hybrid DFT (HSE06) run on ordered Cd0.75Zn0.25S0.75Se0.25 [R3m], +0.8% isotropic strain within the (10-10) plane finished: calculated lowest direct band-gap energy E_dir = 2.105 eV
GW (G0W0 from LDA) run on ordered Hf0.5Zr0.5O2 [P-4m2], -1% isotropic strain within the (001) plane finished: calculated lowest direct band-gap energy E_dir = 6.240 eV
PET-OMat-S (machine-learned potential) run on ordered W0.5Mo0.5 [Cmmm], uniaxial strain ε = -0.8% along [001] finished: V/N = 15.9 Å³ per atom
PBE+U run on ordered Mg0.5Zn0.5CrO3 [R3] finished: lattice constant a = 5.049 Å, c-axis lattice parameter = 13.97 Å
PBE+D3 run on Be3ZnS3Se [R3m] finished: orientationally averaged effective hole mass (harmonic average) = 0.442 m₀
r²SCAN+D3(BJ) run on CuAu-I-type GaAs0.5Sb0.5 finished: V/N = 25.4 Å³ per atom
DFT (r2SCAN) run on CdZn3S2Te2 [Cmm2], +0.5% uniaxial strain along [001] finished: maximum distance from S to its first-shell neighbors = 2.569 Å, mean transverse strain ε_trans = -0.184 %
rev-vdW-DF2 run on GeSc2SeTe3, sheet, strained +0.5% along both in-plane axes finished: energy difference ΔE with respect to the unstrained lattice = 0.325 meV/atom, mean in-plane stress (σxx + σyy)/2 (negative in compression) = 0.603 N/m
SevenNet-0 (machine-learned potential) run on Nb4Co7Cu [P2/m], under uniaxial strain of +1.5% in the [001] direction, other dimensions fixed finished: energy difference ΔE with respect to the unstrained lattice = 2.249 meV/atom, uniaxial stress (tension positive) = 3.659 GPa
DFT-PBE run on ordered Hf0.5Zr0.5Sn2S6, sheet, uniaxially strained by +2% along a shortest lattice vector finished: E_vac − E_VBM = 6.78 eV
DFT-PBE run on PdO [Fm-3m] finished: V/N = 11.7 Å³ per atom [experimental value: PdO (P42/mmc): volume 12.23 Å³/atom (diffraction)]
GW (G0W0 from PBE) run on α-PbO2-type TiO2 finished: calculated Eg = 4.09 eV [experimental value: TiO2 (Pbcn): band gap 3.18 eV (powder, nanostructure, valence-loss EELS and UV-VIS diffuse reflectance)]